In the lab, GeF4 (I-43m) shows a density of 3.148 g/cm³ (solid). With HSE06+D3, we obtain for GeF$_{4}$ (C2/c) a ρ of 3.148 g/cm^3, an average nearest-neighbor distance of 1.690 Å, a lattice parameter β (conventional cell) of 117.0 degrees and a mean Ge-site bond distance (CN = 4) of 1.690 Å.
With MACE-MPA-0 (machine-learned potential), we obtain for Mo$_{2}$WNb (Fm-3m) a formation enthalpy of -0.1 eV per atom.
With GLLB-SC, we obtain for TeAsI (P21/m) a harmonic mean of the directional hole effective masses of 0.795 m_e.
With r2SCAN, we obtain for TaAg$_{3}$SSe$_{3}$ (R3m) (biaxially strained by -1% in the (11-20) plane) (remark: doubtful) a m$_{e}$* of 0.56 m_e.
With PET-OMat-S (machine-learned potential), we obtain for Hg$_{3}$CdSTe$_{3}$ (Amm2) a mean atomic volume of 34 Å^3/atom.
Measurements on B13C2 (R-3m) find a shear modulus of 203 GPa and a Young's modulus of 475 GPa. Calculations on boron carbide (B$_{13}$C$_{2}$) with PBEsol yield a density of states within about 0.4 eV of the Fermi energy of 0.217 states/eV per atom, a G$_{VRH}$ of 153.0 GPa, a Hill-averaged Young's modulus of 375.2 GPa, a C11 of 520.5 GPa, a C12 of 129.1 GPa and a C13 of 79.43 GPa.
Calculations on Al$_{2}$NiRu (P4/mmm) with PBEsol yield a lowest optical phonon frequency at Γ (imaginary shown as negative) of 166.8 cm-1.
With LDA (VWN), we obtain for TiSi (Cmmm) a density of states within about 0.2 eV of the Fermi energy of 0.588 states/eV per atom and an average electron speed at the Fermi level of 4.331 10⁵ m/s.
Calculations on Pt$_{3}$ReY$_{2}$Si$_{4}$ (P-4m2) with PBEsol yield a formation enthalpy of -1.0 eV per atom.
With PBEsol, we obtain for WSi$_{2}$C$_{3}$ (P3m1) (pressurized to 6 GPa) a density of states within about 0.4 eV of the Fermi energy of 0.258 states/eV per atom.
With rev-vdW-DF2, we obtain for FeLuNO (P4/mmm) (parallel spin configuration) a net magnetic moment μ of 1.0 Bohr magnetons per atom.
Calculations on MnAg3 (Pm-3m) with revTPSS (remark: not the ground state) yield a mean atomic volume of 16 Å^3/atom.